Calculated properties

crystal, symmetry, system, measured, functional, remark, result
LiPHF5, "P1, no. 1", "gap: HSE06, wavelength: 157, thickness: 500", -, "an independent-particle absorption spectrum (r2SCAN, shifted to HSE06's gap)", -, calculated optical absorption edge minus bandgap 0.01 eV; refractive index at 157 nm 1.49; Δn at 157 nm 0.017
LiMgIrZn, "F-43m, no. 216", -, -, "phonons alone in r2SCAN, at 300 K", -, electron mean free path λ at room temperature (r2SCAN) 19.2 nm
Cs2TlSbI6, "Fm-3m, no. 225", -, -, r2SCAN+rVV10, -, net spin moment 0.00 μB/atom
PdBe4Zn, "P6_3mc, no. 186", -, -, DFT-r2SCAN, -, mass per unit volume 5.93 g/cm3; energy relative to competing phases 9 meV per atom; energy of cohesion 3.77 eV per atom; density of states at the Fermi energy 0.14 per eV per atom
Sr2Au2O5, P42/m, -, -, DFT-r2SCAN, -, ΔHf -1.55 eV per atom
zincblende boron nitride, -, -, "highest zone-centre phonon 1056 cm⁻¹ (zinc blende (cubic), Raman scattering)", r2SCAN+D4, without LO-TO splitting, highest Γ-point phonon frequency 1051 1/cm
potassium tetrabromoaluminate, "I4_1/a, no. 88", -, -, DFT-r2SCAN, -, ω_max(Γ) without LO-TO splitting 397 1/cm; dominant Raman peak position (120–400 cm⁻¹ window) 205 1/cm; Raman scattering efficiency of the strongest peak in the 120–400 cm⁻¹ range 111.5 10⁻⁹ per cm and steradian; differential Raman cross-section per unit volume summed over all non-LO lines between 120 and 400 cm⁻¹ 128.6 10⁻⁹ per cm and steradian; peak area of the strongest Raman mode in the 120–400 cm⁻¹ region normalized to the area of the entire spectrum 46 %
CuAl4Sb3Te2, "I-4m2, no. 119", temperature: 300, -, Boltzmann equation in PET-MAD (on a structure that the potential relaxed and DFT didn't), -, "Λ50 at room temperature (phonon BTE, MLIP) 141.9 nm"
LiSbS2, "C2/m, no. 12", -, -, r2SCAN+rVV10, -, ΔHf -0.78 eV per atom
LiBiTi2O6, "R3, no. 146", -, -, DFT-HSE06, -, ΔHf -2.50 eV per atom
ZnTiWO6, "R3, no. 146", wavelength: 1064, -, "at 1064 nm, r2SCAN carried to HSE06's gap by Miller's rule", -, "max. d_eff (phase-matched, λ = 1064 nm) 11.93 pm/V; d_eff²/n³ for phase-matched SHG at 1064 nm 12.34 pm²/V²; powder d_eff (λ = 1064 nm) 15.52 pm/V; largest second-harmonic d coefficient for all-parallel polarisations at a fundamental wavelength of 1064 nm 22.48 pm/V"
baddeleyite (zirconia), -, -, "smallest direct gap 5.3 eV (monoclinic, electron energy loss spectroscopy)", DFT-r2SCAN, -, "calculated smallest direct band-gap energy Eg,dir 4.20 eV"